DFT results

## Al2Ga2P2AsSb (space group Pmm2)
DFT-PBEsol results
volume: 22.8 Å³/atom

## Mo-Al compound MoAl (space group P4/nmm, no. 129)
DFT-r2SCAN results
resistivity at 300 K: 14.6 μΩ cm

## Li-Sr-Pb-Bi compound Li₂SrPbBi₂ (space group P-3m1, no. 164)
DFT-PBEsol results
bulk modulus: 35 GPa

## Ag-Au-Cu compound AgAu₂Cu₅ (space group Cmmm, no. 65)
DFT-HSE06 results
density of states within about 0.4 eV of the Fermi level: 0.219 states/eV per atom
highest zone-centre vibration of the computed cell: 198.4 cm⁻¹
energy of mixing from Au3Cu5 and Ag3Cu5 in the Cmmm structure: -15.20 meV/atom

## Zn2GeSiP4 (space group I-4)
DFT-r2SCAN results
volume: 19.4 Å³/atom

## Mg₂LaHgP₃ (magnesium lanthanum mercury phosphide) (space group P6₃/mmc, no. 194), under uniaxial strain of +2.4% in the [11-20] direction
DFT-HSE06 results
theoretical smallest direct gap: 0.449 eV
energy relative to the unstrained cell: 5.887 meV/atom
uniaxial stress, positive in tension: 3.179 GPa

## Zr₄Ti₄Si₃Ge (space group I4mm, no. 107)
DFT-r2SCAN results
formation energy: -0.83 eV/atom

## NiAgTe (nickel silver telluride) (space group P4/nmm, no. 129)
MACE-MPA-0 (machine-learned potential) results
shear modulus (Hill average): 10.12 GPa
Young's modulus (Hill average): 28.83 GPa
elastic constant C11: 95.33 GPa
elastic constant C12: 42.37 GPa
elastic constant C13: 45.83 GPa
elastic constant C33: 109.3 GPa

## CsRb₂BiF₆ (cesium rubidium bismuth fluoride) (space group R3, no. 146), under biaxial strain of +1% in the (0001) plane
PET-MAD-S 1.6 (machine-learned potential) results
energy relative to the unstrained cell: 0.640 meV/atom
mean in-plane stress, positive in tension: 0.454 GPa

## CSe (space group Pnma, no. 62), external pressure of 0.5 GPa
HSE06+D3 results
lowest optical phonon at the zone centre (negative if imaginary): -29.71 cm⁻¹

## Sn₅GeSiC₃ (space group Cm, no. 8)
PET-MAD-S 1.6 (machine-learned potential) results
longitudinal speed of sound in a polycrystal: 5.007 km/s
transverse speed of sound in a polycrystal: 2.816 km/s
elastic Debye temperature: 343.8 K

## selenium oxydifluoride (space group Pca2₁, no. 29)
r²SCAN+D3(BJ) results
longest distance from F to its first shell of neighbours: 1.754 Å

## Li₂TlAlSe₂S₂ (space group C2, no. 5)
DFT (LDA) results
theoretical band gap: 0.99 eV

## Sr-Cu-Al compound SrCu₂Al (space group P6₃/mmc, no. 194)
PET-OMat-S (machine-learned potential) results
remark: without LO-TO splitting
highest zone-center phonon: 308 cm-1

## Tl₂CdZnF₆ (thallium cadmium zinc fluoride) (space group P4/mmm, no. 123), external pressure of 2 GPa
B3PW91 results
theoretical smallest direct gap: 5.542 eV

## BaSeBr (space group Immm), -3% uniaxial strain along [010]
DFT (LDA) results
energy relative to the unstrained cell: 2.136 meV/atom
uniaxial stress, positive in tension: -0.645 GPa

## fcc Ir (space group Fm-3m)
PET-OMAD-S (machine-learned potential) results
longitudinal speed of sound in a polycrystal: 5.675 km/s
transverse speed of sound in a polycrystal: 3.382 km/s
elastic Debye temperature: 462.1 K
experiment: longitudinal speed of sound 5285 m/s (polycrystal, 293 K), transverse speed of sound 3.29 km/s (polycrystal), Debye temperature 425 K (fcc, 0 K)

## NaRhSe₂ (sodium rhodium selenide) (space group R-3m, no. 166)
TM results
theoretical smallest direct gap: 0.920 eV

## ScGaF₆ (scandium gallium fluoride) (space group Fm-3m, no. 225)
DFT-PBEsol results
lowest optical phonon at the zone centre (negative if imaginary): -30.14 cm⁻¹
mean electronic relative permittivity: 2.216
long-wavelength refractive index (mean over directions): 1.489
birefringence (extraordinary less ordinary index): 0.000

## dimanganese nitride (space group P6₃/mmc, no. 194)
TPSS results
volume: 8.7 Å³/atom

## ScAlF₆ (scandium aluminum fluoride) (space group Fm-3m, no. 225)
SOGGA11 results
remark: doubtful
hole mass (harmonic mean over directions): 3.688 m_e

## Sr₂Cd₂SiGe (space group P4mm, no. 99)
MACE-MPA-0 (machine-learned potential) results
lowest optical phonon at the zone centre (negative if imaginary): 79.32 cm⁻¹

## Al₅P₂AsSb₂ (space group I-4m2, no. 119)
r²SCAN+SOC results
electron effective mass: 0.34 m_e

## RbNaMgO₂ (rubidium sodium magnesium oxide) (space group C2/c, no. 15), under biaxial strain of +1.5% in the (001) plane
DFT-r2SCAN results
volume: 16.1 Å³/atom